Calculated properties

Within DFT-LDA, V_Te^0 in trigonal In4TeSeS2 (P3m1) (32 atoms/cell) is found to have a calculated widest gap near the Fermi level of 0.380 eV and a calculated gap between filled and empty levels of 0.380 eV.
GaAl6P5As2 (R3m) was studied in DFT (PBE), where its calculated widest gap near the Fermi level equals 1.294 eV and its calculated gap between filled and empty levels equals 1.294 eV.
Sn4S7Se (Pm) was studied in PBE+D3(BJ), where its calculated widest gap near the Fermi level equals 1.103 eV and its calculated gap between filled and empty levels equals 1.103 eV.
Within DFT (PBE), the Si<sub>S</sub><sup>0</sup> defect in MgAg<sub>2</sub>SiS<sub>4</sub> (I-4) (32-atom cell) is found to have a calculated widest gap near the Fermi level of 0.635 eV and a calculated gap between filled and empty levels of 0.140 eV.
Within r2SCANh, the V<sub>N</sub><sup>0</sup> defect (next to 2 Ge and 1 Si) in Ge<sub>3</sub>Si<sub>3</sub>N<sub>8</sub> (R3) (28-atom cell) is found to have a calculated widest gap near the Fermi level of 1.527 eV and a calculated gap between filled and empty levels of 0.000 eV.
A neutral In vacancy in In2GeSiO7 (Cm) (33-atom cell) was studied in DFT (PBE), where its calculated widest gap near the Fermi level equals 2.062 eV and its calculated gap between filled and empty levels equals 0.000 eV.
Within DFT (PBE), the V<sub>La</sub><sup>0</sup> defect (site 2 of 2) in La<sub>2</sub>TiBiO<sub>6</sub> (R3) (30-atom cell) is found to have a calculated widest gap near the Fermi level of 2.265 eV and a calculated gap between filled and empty levels of 2.265 eV.
Within HSE06@PBE, the Al<sub>In</sub> defect in InGa<sub>3</sub>Te<sub>2</sub>Se<sub>2</sub> (P3m1) (1 in 4) is found to have a calculated widest gap near the Fermi level of 1.044 eV and a calculated gap between filled and empty levels of 1.044 eV.
The Si<sub>Al</sub> defect in CdInAlO<sub>4</sub> (R3m) (1 in 4) was studied in DFT (PBE), where its calculated widest gap near the Fermi level equals 0.878 eV and its calculated gap between filled and empty levels equals 0.000 eV.
In<sub>3</sub>AlN<sub>4</sub> (Pm) was studied in DFT (PBEsol), where its calculated widest gap near the Fermi level equals 0.365 eV and its calculated gap between filled and empty levels equals 0.365 eV.
Within PBE+D3, the S<sub>Te</sub><sup>0</sup> defect (site 3 of 4) in BiSb<sub>3</sub>S<sub>2</sub>Te<sub>4</sub> (Cm) (30-atom cell) is found to have a calculated widest gap near the Fermi level of 0.384 eV and a calculated gap between filled and empty levels of 0.384 eV.
Experimentally, SnSSe (alloy, P-3m1) has a band gap of 1.59 eV (nanostructure, diffuse reflectance). Within HSE06 hybrid DFT, SnSSe (P-3m1) (under -0.8% of biaxial strain in the (0001) plane (on the ordered crystal's own axes)) is found to have a calculated widest gap near the Fermi level of 1.505 eV and a calculated gap between filled and empty levels of 1.505 eV.